First-principles data

When F4 Hg3 Se1 (Cc) is calculated with AMSET without the carriers' screening of phonons (r2SCAN's bands fitted to HSE06's, with spin-orbit coupling), the AMSET-calculated electron mobility μ$_{e}$ at 900 K is 7 cm2/V·s, the n-type PF_max at 900 K calculated with AMSET is 2.4 μW/(cm K²), the S (AMSET, n$_{e}$ = 10¹⁹ cm⁻³, T = 900 K) is -329 uV/K, the maximum figure of merit zT under electron doping at 900 K using an assumed lattice thermal conductivity is 0.18, the μ$_{e}$ (AMSET, 900 K, second-best axis) is 6 cm2/V·s and the inverse electron lifetime due to polar phonons in the impurity-free crystal at 900 K is 575.2 per ps.
In the lab, CaSiO3 (C2/c) shows a volume of 13.27 Å³/atom (diffraction). When two-layer pseudowollastonite (CaSiO3) (C2/c) is calculated with r2SCAN+rVV10, the volume is 13 Å³ per atom.
Experimentally, Na3AlP2 (Ibam) has a volume of 22.63 Å³/atom (diffraction). When Na$_{3}$AlP$_{2}$ (sodium aluminum phosphide) (Ibam) is calculated with DFT-r2SCAN, the volume is 22 Å³ per atom.
When YPt$_{2}$Ge (yttrium platinum germanide) (Pnma) is calculated with DFT-r2SCAN, the modulus of rigidity (G) is 52 GPa and the E is 139 GPa.
When Ba2YFeO5 (P21/c) is calculated with PBEsol+DMFT at 600 K with no U on the anions, the photon energy at which an insulator's DMFT absorption coefficient reaches 5 μm⁻¹ is 3.9 eV, the optical absorption coefficient α at λ = 633 nm (DMFT) is 0.0 per μm, the DMFT-calculated reflectivity R at λ = 633 nm is 13 %, the energy gap of the paramagnetic state in the DFT+DMFT calculation of optical properties is 2.6 eV and the DMFT solar absorptance of an insulating film 200 nm thick is 3 %.
When the (101) surface of Na3HgBi (P21/m) is calculated with r2SCAN+rVV10, the surface energy per unit area is 0.4 J/m2.
We ran AMSET (on r2SCAN's bands) on CaAl$_{2}$O$_{4}$ (calcium aluminum oxide) (P2$_{1}$/m) and found that its electron drift mobility in the photodiode is 18.2 cm2/V·s and its μ$_{p}$ in the photodiode is 24.0 cm2/V·s.
When α-Bi2O2(SeO3) (Aem2) (gap: HSE06, wavelength: 589, thickness: 500) is calculated with r2SCAN with spin-orbit coupling, by independent particles and with the shift to HSE06's gap, where absorption reaches 1 per μm (remark: by direct transitions alone, 0.14 eV above the indirect gap), the photon energy at which the absorption coefficient reaches 1 μm⁻¹ with spin-orbit coupling is 3.86 eV.
When Ba2 Cl1 Cu1 O2 (R$\bar{3}$m) is calculated with DFT-HSE06, the total (electronic + ionic) dielectric constant is 8.
We ran DFT-r2SCAN on Cu6Zn3Sn3Se4S8 (Cm) and found that its compression modulus is 73 GPa.
We ran DFT-r2SCAN on chalcopyrite MgSnP$_{2}$ and found that its phononic thermal conductivity κ$_{ph}$ parallel to the crystallographic a axis at 300 K from the BTE at the r2SCAN level is 18.48 W m⁻¹ K⁻¹, its κ$_{lat}$,b (300 K, BTE, r2SCAN) is 18.48 W m⁻¹ K⁻¹, its lattice thermal conductivity κ$_{L}$ in the c direction at 300 K from the phonon BTE with the r2SCAN functional is 21.48 W m⁻¹ K⁻¹, its Λ$_{50}$ at 300 K (phonon BTE, r2SCAN) is 255.6 nm, its lattice contribution to the thermal conductivity at 300 K (directional average, single isotope per element, r2SCAN + BTE) is 20.65 W m⁻¹ K⁻¹ and its Γ$_{4ph}$/Γ$_{total}$ of heat-carrying phonons at 300 K (r2SCAN, BTE) is 8.0 %.
Experiment gives GaS (P63/mmc) a volume of 21.57 Å³/atom (diffraction). When hexagonal GaS is calculated with rev-vdW-DF2, the volume is 22 Å³ per atom.
We ran DFT-HSE06 on Nd$_{2}$Pt$_{2}$O$_{7}$ (neodymium platinum oxide) (Fd$\bar{3}$m) (remark: 4f levels left out) and found that its calculated band gap is 2.7 eV.
When the Mn-Rh-Zn compound MnRh$_{4}$Zn$_{3}$ (Pmmm) is calculated with r2SCAN, by a search for non-collinear orders, the total magnetic moment allowing for noncollinear order is 4.02 μB per formula unit.
When spinel ZnFeCrO$_{4}$ (Imma) is calculated with DFT-r2SCAN (remark: the magnetic order is undecided), the magnetic moment is 0.3 μ_B/atom.
We ran DFT-r2SCAN on Nb5Ge3C (P63/mcm) and found that its modulus of rigidity (G) is 112 GPa and its E is 283 GPa.
When rhombohedral Mg₂CdWO₆ (R3) (wavelength: 589) is calculated with HSE06 with independent particles, at 589 nm, the n at 589 nm (HSE06, for ħω < direct E$_{g}$) is 2.06 and the optical birefringence at λ = 589 nm calculated from HSE06 bands (provided ħω is below the direct bandgap) is 0.050.
When the La-Pd-Ag compound La$_{6}$Pd$_{2}$Ag (P$\bar{3}$1m) is calculated with DFT-r2SCAN, the largest site-resolved magnetic moment is 0.13 Bohr magnetons, the magnetic polarization J is 0.10 T and the modulus of the electron spin polarization P(E$_{F}$) is 5 %.
We ran DFT-r2SCAN on the (100) surface of TiNiSb (F-43m) and found that its surface energy per unit area is 1.4 J/m2.
We ran isotropic Eliashberg theory in r2SCAN on Zr$_{5}$TaC$_{6}$ (zirconium tantalum carbide) (C2/m) and found that its superconducting critical temperature T$_{c}$ from the isotropic Eliashberg equations is 0.2 K.
When BiInS$_{2}$ (bismuth indium sulfide) (R$\bar{3}$m) is calculated with DFT-r2SCAN, the compression modulus is 40 GPa.
When Ga1 Li1 O6 Si2 (C2/c) is calculated with an optimally tuned hybrid with spin-orbit coupling, the calculated band gap is 8.3 eV.
When Sc$_{6}$MoO$_{12}$ (scandium molybdenum oxide) (R$\bar{3}$) is calculated with r2SCAN+rVV10, the max. AOFM for longitudinal acoustic waves is 0.52 10⁻¹⁵ s³/kg, the maximum Brillouin figure of merit n⁷p²/(ρv) is 75.0 10⁻⁹ m² s/kg, the pressure derivative of the average refractive index (dn/dP) is 0.83 10⁻³ per GPa and the maximum stress-optic coefficient is 5.64 per TPa.
We ran HSEsol on CuCdAlTe$_{3}$ (copper cadmium aluminum telluride) (Cm) and found that its volume is 29 Å³ per atom.
When BeZnSn$_{2}$As$_{4}$ (beryllium zinc tin arsenide) (I$\bar{4}$) is calculated with DFT-HSE06, the enthalpy of formation is -0.2 eV per atom.
When Li$_{2}$ZrN$_{2}$ (lithium zirconium nitride) (P$\bar{3}$m1) is calculated with DFT-HSE06, the volume is 10 Å³ per atom.
We ran r2SCAN+rVV10 on epsilon-In$_{2}$S$_{3}$ and found that its phononic thermal conductivity κ$_{ph}$ parallel to the crystallographic a axis at 300 K from the BTE at the r2SCAN level is 3.79 W m⁻¹ K⁻¹, its κ$_{lat}$,b (300 K, BTE, r2SCAN) is 3.79 W m⁻¹ K⁻¹, its lattice thermal conductivity κ$_{L}$ in the c direction at 300 K from the phonon BTE with the r2SCAN functional is 4.73 W m⁻¹ K⁻¹, its Λ$_{50}$ at 300 K (phonon BTE, r2SCAN) is 68.2 nm, its lattice contribution to the thermal conductivity at 300 K (directional average, single isotope per element, r2SCAN + BTE) is 4.11 W m⁻¹ K⁻¹ and its Γ$_{4ph}$/Γ$_{total}$ of heat-carrying phonons at 300 K (r2SCAN, BTE) is 7.6 %.
When AgCd2AlS4 (I-42m) is calculated with DFT-HSE06, the magnetic moment is 0.0 μ_B/atom.
When Rh7Ge (Cmmm) is calculated with DFT-r2SCAN, the volume is 14 Å³ per atom.
We ran r2SCAN, Reuss's bound at 300 K on the Ta-Mo compound Ta$_{5}$Mo (P4/mmm) and found that its B$_{R}$ (300 K, r2SCAN) is 207.4 GPa.
We ran DFT-HSE06 on As1 F1 Sr1 Zn1 (P4/nmm) and found that its enthalpy of formation is -2.0 eV per atom.
We ran DFT-r2SCAN on hexagonal NdFe₄Co (P-6m2) and found that its modulus of rigidity (G) is 62 GPa and its E is 159 GPa.